At the DFT-PBEsol level, GaInS3 (R3c, No. 161) shows a mean electron effective mass of 0.07 m_e.

At the r²SCAN+D3(BJ) level, In6Te2Se3S (Cm) shows a mean electron effective mass of 0.14 m_e.

At the r²SCAN+D3(BJ) level, BiSbSe2Te (R3m, No. 160) shows a mean electron effective mass of 0.13 m_e.

At the DFT (LDA) level, In2SeS (P-3m1, No. 164) shows a mean electron effective mass of 0.07 m_e.

According to r²SCAN+D3(BJ), BiSbSeTe2 (Pm, No. 6) has a mean electron effective mass of 0.17 m_e.

According to GLLB-SC, copper monoiodide (CuI) (P3m1, No. 156) has a mean electron effective mass of 0.23 m_e. In experiments on CuI (F-43m), the electron mass is 0.3 m_e (quoted handbook value).

At the DFT-PBE level, TiZrN2Cl2 (Pmm2, No. 25) (remark: doubtful) shows a mean electron effective mass of 0.44 m_e.

According to DFT (LDA), Bi4Se3SI4 (Pm, No. 6) has a mean electron effective mass of 0.27 m_e.

According to revPBE+D3(BJ), Sr2CaGa3Ge3H3 (R3) has a mean electron effective mass of 0.26 m_e.

According to DFT-PBEsol, Ga4As2BrCl (Pm, No. 6) has a mean electron effective mass of 0.42 m_e.

According to DFT-PBEsol, Al4Bi3LaO12 (Im-3m, No. 229) (remark: doubtful) has a mean electron effective mass of 0.30 m_e.

At the DFT-PBE level, Al5InP6 (Cm) (remark: doubtful) shows a mean electron effective mass of 0.33 m_e.

According to PBEsol+D3(BJ), a sheet of BiTeI (P3m1) (2 layers) has a mean electron effective mass of 0.28 m_e.

At the PW91 level, Cs2TeSe2 (Cmc21, No. 36) shows a mean electron effective mass of 0.54 m_e.

According to DFT-r2SCAN, Ag2SbPS6 (Cm, No. 8) (remark: doubtful) has a mean electron effective mass of 0.87 m_e.

At the DFT (LDA) level, an atomically thin sheet of Janus SnSSe (1-layer slab) shows a mean electron effective mass of 0.33 m_e.